calcite LuBO3 [R-3c, no. 167] / PBE0@PBE / calculated band gap: 7.96 eV
wurtzite AlN [P63mc], at 8 GPa / DFT (PBE) / calculated band gap: 4.38 eV [measured: AlN (P63mc) at ambient pressure: band gap = 6.02 eV (298 K, direct)]
CsCl-type SiRu / r2SCAN meta-GGA / calculated band gap: 0.00 eV [measured: SiRu (P213): band gap = 0.31 eV (activated resistivity)]
half-Heusler ScNiSb [F-43m], +2.25% biaxial strain in the (001) plane / vdW-DF-cx / calculated band gap: 0.16 eV [measured: unstrained ScNiSb (F-43m): band gap = 0.38 eV (Arrhenius fit of resistivity)]
β-LiAl [Fd-3m], +2% uniaxial strain along [110], other dimensions held / DFT-LDA / calculated band gap: 0.00 eV [measured: unstrained LiAl (NaTl type, Fd-3m): band gap = 0 eV (metallic, no gap)]
CdZnS2 [P3m1, no. 156] / DFT (PBEsol) / calculated band gap: 1.31 eV
fluorite-type SrCl2 [Fm-3m], at 4.5 GPa / DFT (PBEsol) / calculated band gap: 5.24 eV [measured: SrCl2 (Fm-3m) at ambient pressure: band gap = 7.5 eV]
rutile HfO2 / HSE06@PBE / calculated band gap: 5.84 eV [measured: HfO2 (amorphous): band gap = 5.7 eV (electron energy loss spectroscopy)]
YPS4 [I-4, no. 82] / HSE06@PBE / calculated band gap: 2.52 eV
cubic BP, +1% uniaxial strain along [111] / GLLB-SC / calculated band gap: 1.78 eV [measured: unstrained BP (zincblende, F-43m): band gap = 2.1 eV (300 K)]
rock-salt ZrN [Fm-3m], -3% biaxial strain in the (001) plane / r2SCAN meta-GGA / calculated band gap: 0.00 eV [measured: unstrained ZrN (NaCl type, Fm-3m): band gap = 0 eV (a metal, no gap)]
body-centered tetragonal In, at 1 GPa / DFT-LDA / calculated band gap: 0.00 eV [measured: In (I4/mmm) at ambient pressure: band gap = 0 eV (a metal, no gap)]
YTlS2 [R-3m] / DFT (PBEsol) / calculated band gap: 1.35 eV
α-AlF3, -1.5% biaxial strain in the (0001) plane / PBEsol+D3 / calculated band gap: 7.76 eV [measured: unstrained AlF3 (R-3c): band gap = 11.0 eV (approximate value)]
Ti [Fm-3m, no. 225] / DFT (PBE) / calculated band gap: 0.00 eV [measured: Ti (hexagonal): band gap = 0 eV (a metal, no gap)]
ScY2GaN4 [R-3m], on the lattice of ScIn2GaN4 / DFT (PBE) / calculated band gap: 0.48 eV